Calculated properties

Task: estimate the r2SCAN meta-GGA result for Be2AlCN (P63cm).
Answer: shear modulus G 129 GPa and Young modulus 313 GPa

Q: What does r2SCAN meta-GGA give for YThSi2 (C2/c)?
A: The formation enthalpy is -0.77 eV atom⁻¹.

Q: What does r2SCAN meta-GGA give for the (11-20) surface of wurtzite ZnO (P63mc)?
A: The γ_surf is 1.17 J/m2.

Q: What does r2SCAN meta-GGA give for Be2BPN4 (I-42m)?
A: The shear modulus G is 243 GPa and the Young modulus is 566 GPa.

Task: estimate the r2SCAN meta-GGA result for KLa2AgTe4 (P21/c).
Answer: formation enthalpy -1.48 eV atom⁻¹

Task: estimate the HSE06 hybrid DFT result for CsCdZn3Ga3Al2Te3Se9 (P1).
Answer: theoretical electronic band gap 2.72 eV

Task: estimate the r2SCAN+rVV10 result for PaS2I (Cmcm).
Answer: formation enthalpy -1.53 eV atom⁻¹

Task: estimate the r2SCAN meta-GGA result for Li3NbO4 (P2/c).
Answer: formation enthalpy -2.62 eV atom⁻¹

Task: estimate the DFT (PBEsol) result for V14N15 (P-6m2).
Answer: formation enthalpy -1.28 eV atom⁻¹

Task: estimate the r2SCAN meta-GGA result for Sc4V6C9(001) surface (Cm).
Answer: γ_surf 1.51 J/m2

Q: What does r2SCAN meta-GGA give for Nd5NSe4(211) surface (P21/m) (remark: on (211), N next to Nd, H to N and Nd)?
A: The dissociation barrier of adsorbed NH3 (r2SCAN) is 0.49 eV and the r2SCAN transition-state energy for NH3 dissociation is -0.34 eV.

Task: estimate the r2SCAN meta-GGA result for RbBa3TaO6 (R-3c).
Answer: orientationally averaged coefficient of linear thermal expansion α_L at 300 K from fully quasiharmonic r²SCAN calculations 15.9 ppm/°C and fraction of the positive contribution to thermal expansion canceled by modes with negative Grüneisen parameters at 300 K (r2SCAN) 0.00 %

Task: estimate the HSE06 hybrid DFT result for AcInO3 (P63cm).
Answer: theoretical electronic band gap 3.37 eV

Task: estimate the r2SCAN+rVV10 result for CsRbTe (F-43m).
Answer: shear modulus G 4 GPa and Young modulus 11 GPa

Q: What does r2SCAN+rVV10 give for SrYS2 (P4/nmm)?
A: The density ρ is 4.22 g cm⁻³, the formation energy ΔE_cp relative to the most competing phases is 58 meV atom⁻¹, the atomization energy per atom is 5.45 eV atom⁻¹ and the DOS(E_F) is 0.27 per eV per atom.

Q: What does the study of doping limits (r2SCAN, against HSE06's band edges) give for Ag2VO2(AsO4) (P-1)?
A: The n-type Fermi-level limit below E_C is 0.87 eV and the p-type Fermi-level pinning energy above the valence-band maximum is 1.17 eV.

Q: What does r2SCAN meta-GGA give for NiPt2Sn6 (P-3m1)?
A: The B_0 is 102 GPa.

Q: What does r2SCAN+U give for Sr2MnSbO6 (I4/m)?
A: The density ρ is 5.95 g cm⁻³ and the formation energy ΔE_cp relative to the most competing phases is -23 meV atom⁻¹.

Task: estimate the r2SCAN meta-GGA result for orthorhombic ZnTa2O6(110) surface.
Answer: γ_surf 1.08 J/m2

Task: estimate the r2SCAN meta-GGA result for the (001) surface of Y3Sc7O14 (Cm).
Answer: γ_surf 1.15 J/m2

Task: estimate the the study of doping limits (r2SCAN+rVV10, against HSE06's band edges) result for KNaNb2Te4 (Pnnm).
Answer: p-type Fermi-level pinning energy above the valence-band maximum -1.82 eV and n-type Fermi-level limit below E_C 1.31 eV

Q: What does r2SCAN meta-GGA give for CaSiO3 (C2/c)?
A: The volume per atom is 12.5 Å³/atom.
Experiment gives CaSiO3 (P-1) a volume of 13.23 Å³/atom (diffraction).

Task: estimate the r2SCAN meta-GGA result for Rh2Pt8Si5 (I4/mmm).
Answer: magnetization M 0.00 μB per atom

Task: estimate the r2SCAN meta-GGA result for Ag3AsS4 (Pmn21).
Answer: density ρ 4.84 g cm⁻³, formation energy ΔE_cp relative to the most competing phases -2 meV atom⁻¹ and atomization energy per atom 3.06 eV atom⁻¹

Task: estimate the DFT (PBEsol) result for TiNi6Pt4ZnAl8 (I-4).
Answer: density ρ 9.38 g cm⁻³, formation energy ΔE_cp relative to the most competing phases 46 meV atom⁻¹ and DOS(E_F) 0.44 per eV per atom

Q: What does r2SCANh give for Bi3Ge5BTeO18 (P1)?
A: The magnetization M is 0.00 μB per atom.

Task: estimate the HSE06 with spin-orbit coupling result for monoclinic GaAlO3.
Answer: theoretical electronic band gap 5.14 eV
As measured, GaAlO3 (alloy, R-3c) has a band gap of 6.45 eV (film, XPS energy-loss onset).

Task: estimate the HSE06 hybrid DFT result for K2Si2O5 (Ibam).
Answer: theoretical minimum vertical gap between the valence and conduction bands 6.23 eV

Task: estimate the r2SCAN meta-GGA result for SrNdGaO4 (I4mm) (remark: 4f moments left out).
Answer: magnetization M 0.00 μB per atom

Q: What does r2SCAN meta-GGA give for YNi6Si6 (P4/nbm)?
A: The density ρ is 6.01 g cm⁻³, the atomization energy per atom is 5.01 eV atom⁻¹ and the DOS(E_F) is 0.39 per eV per atom.

Task: estimate the r2SCAN meta-GGA result for Sr3Ni2O6 (R-3c).
Answer: volume per atom 12.7 Å³/atom

Task: estimate the r2SCAN meta-GGA result for TbCu2In (Fm-3m).
Answer: density ρ 9.29 g cm⁻³, formation energy ΔE_cp relative to the most competing phases 29 meV atom⁻¹ and DOS(E_F) 0.32 per eV per atom